DFT results

With GGA-PBE, we obtain for antifluorite diberyllium carbide a bulk modulus B of 202 GPa.
Experimentally, CeO2 (Fm-3m) has a bulk modulus of 220 GPa (powder, high-pressure synchrotron X-ray diffraction). Calculations on ceria (ceric oxide) [Fm-3m] with rVV10 yield a bulk modulus B of 173 GPa.
Measurements on CsF (Fm-3m) find a bulk modulus of 23.89 GPa (NaCl structure, 298 K, from single-crystal elastic constants). Calculations on NaCl-type caesium fluoride with HSE06+D3 yield a bulk modulus B of 27 GPa.
When Cd (P63/mmc) is measured, the bulk modulus is 46 GPa (298 K). With HSE06+D3, we obtain for hcp elemental cadmium [P6<sub>3</sub>/mmc] a bulk modulus B of 64 GPa.
As measured, Mg(OH)2 (P-3m1) has a bulk modulus of 42 GPa (quasi-hydrostatic compression). Calculations on brucite MDH with rVV10, Reuss's bound, as under hydrostatic pressure yield a bulk modulus B of 49 GPa.
In the lab, CuWO4 (P-1) shows a bulk modulus of 139 GPa (triclinic cuproscheelite, high-pressure powder x-ray diffraction). With RPBE, Reuss's bound, as under hydrostatic pressure, we obtain for triclinic cupric tungstate (remark: it relaxed far from the starting structure) a bulk modulus B of 14 GPa.
Experimentally, AgBr (Fm-3m) has a bulk modulus of 40.5 GPa (300 K). With r2SCAN+D3, we obtain for rock-salt silver monobromide [Fm-3m] a bulk modulus B of 49 GPa.
As measured, BiVO4 (C2/c) has a bulk modulus of 150 GPa. With BLYP, Reuss's bound, as under hydrostatic pressure, we obtain for tetragonal zircon bismuth vanadium tetraoxide a bulk modulus B of 96 GPa.
In experiments on FeB (Pnma), the bulk modulus is 248 GPa (powder, X-ray diffraction in a diamond anvil cell to 24 GPa). With B3LYP, we obtain for β-iron monoboride [Pnma] a bulk modulus B of 142 GPa.
In the lab, PrRu4P12 (Im-3) shows a bulk modulus of 207 GPa (give or take 12, at room temperature, by x-ray diffraction under pressure, on a powder). With MS2, we obtain for filled skutterudite PrRu₄P₁₂ a bulk modulus B of 177 GPa.
When NaI (Fm-3m) is measured, the bulk modulus is 16.1 GPa (295 K, average of room-temperature measurements in Landolt-Börnstein). Calculations on rock-salt sodium iodide with PBEsol, Reuss's bound at 300 K, on the crystal relaxed again in that yield a bulk modulus B of 14 GPa.
With r2SCAN0, we obtain for orthorhombic CaZn<sub>2</sub> [Imma] a bulk modulus B of 47 GPa.